With GGA-PBEsol, we obtain for ordered Ge0.25Si0.75O2 (P312) (ordered, space group P312, 50% unlike pairs) a ΔE vs. P3 order of 0.071 meV per atom.
Calculations on Ca2ZnGe (Fmmm) with vdW-DF-cx (remark: doubtful: it includes the strain energy of another functional's geometry) yield a ΔHf of -0.48 eV per atom.
With r²SCAN, we obtain for stannite copper cadmium tin selenide (I-42m) an average volume per atom of 24.6 Å³/atom. Measurements on it find a volume of 24.26 Å³/atom (diffraction).
With MS2, we obtain for NiAl2 (P-3m1) (+1.5% biaxial strain parallel to (0001), zero out-of-plane strain) (remark: doubtful) an average Fermi velocity of 5.822 10⁵ m/s.
With GGA-PBE, we obtain for In6Se7 (P21/m) (-1% uniaxial strain along [100]) an average volume per atom of 27.1 Å³/atom. As measured, unstrained In6Se7 (P21) has a volume of 25.55 Å³/atom (diffraction).
Calculations on Zn2HgS2Se (P3m1) with Stillinger-Weber (force field) yield an average volume per atom of 22.3 Å³/atom.
Calculations on half-Heusler TiPtGe ((111) plane strained biaxially by -1%) with GGA-PBEsol yield a minimum optical phonon frequency ω_min at the Γ point (imaginary modes negative) of 199.8 cm-1.
Calculations on Zn4SnSiO8 (P2/m) with rigid-ion Morse (force field) yield an average volume per atom of 10.1 Å³/atom.
Calculations on AuAlCl4 (C2/m) with PBE+D3(BJ) yield a ΔHf of -0.98 eV per atom.
With PBEsol+D3, we obtain for NaHS (P21/m) an average volume per atom of 16.0 Å³/atom.
Calculations on Zr3SiO8 (P-43m) (+3.6% [110] uniaxial strain, lateral dimensions fixed) with GLLB-SC yield a calculated minimum vertical band gap of 6.596 eV.
Calculations on GaAlPSb (R3m) with PBE+D3 yield an average volume per atom of 25.1 Å³/atom.
With GGA-PBE, we obtain for PdHf2 (Fm-3m) a minimum optical phonon frequency ω_min at the Γ point (imaginary modes negative) of 130.4 cm-1.
Calculations on ordered Ta0.5Nb0.5N (Pmma) with GGA-PBEsol yield a ΔHf of -1.29 eV per atom.
With GGA-PBE, we obtain for Cr2Tl (I4/mmm) (+1.5% [001] uniaxial strain, lateral dimensions fixed) (remark: without LO-TO splitting) a top zone-centre optical mode of 321 cm-1.
With HSE03, we obtain for BaSrHfTiO6 (Pmmm) ((100) plane strained biaxially by -1%) a calculated minimum vertical band gap of 3.799 eV.
With HSE06@PBE, we obtain for ordered Ge2.5Si0.5N4 (F-43m) (+4.5% [111] uniaxial strain, lateral dimensions fixed) a calculated minimum vertical band gap of 2.814 eV.
With GGA-PBEsol, we obtain for Mn3NiN (manganese nickel nitride) (P-4m2) a lattice parameter along the a axis of 3.750 Å, a lattice constant c of 3.719 Å, a density of 7.542 g/cm3 and an avg. NN distance rNN of 2.007 Å.
Calculations on K2W3O9 (P-3m1) with PET-OMAD-S (machine-learned potential) yield a compression modulus of 218 GPa.
Calculations on antiperovskite MgCo3C with PET-OMat-S (machine-learned potential) yield an average volume per atom of 10.7 Å³/atom.
With LDA, we obtain for PtPdSi (P-62m) a ΔHf of -0.76 eV per atom.
With SevenNet-l3i5 (machine-learned potential), we obtain for ZrTa2Si6 (C222) (-2.4% biaxial strain parallel to (010), zero out-of-plane strain) an E_strained − E_unstrained of 26.41 meV per atom and a mean biaxial stress (tension positive) of -12.38 GPa.
Calculations on ScCrO3 (R3c) (spins alternating (10-10) planes) with GGA-PBE yield a largest atomic spin magnetic moment of 2.684 μ_B and a total energy with respect to the ferromagnetically initialized calculation of -8.39 meV per Cr atom. Experimentally, ScCrO3 (Pnma) has an ordered moment of 2.7 μB (for Cr, at 1.5 K, by neutron diffraction, on a powder).
Calculations on La2GaAlO6 (P4/mmm) with GGA-PBEsol yield a lattice parameter along the a axis of 3.821 Å, a lattice constant c of 7.644 Å, a density of 6.999 g/cm3, an avg. NN distance rNN of 2.051 Å, a shortest bond length from La to its first coordination sphere of 2.688 Å and a longest center-to-vertex distance in the La coordination polyhedron of 2.717 Å.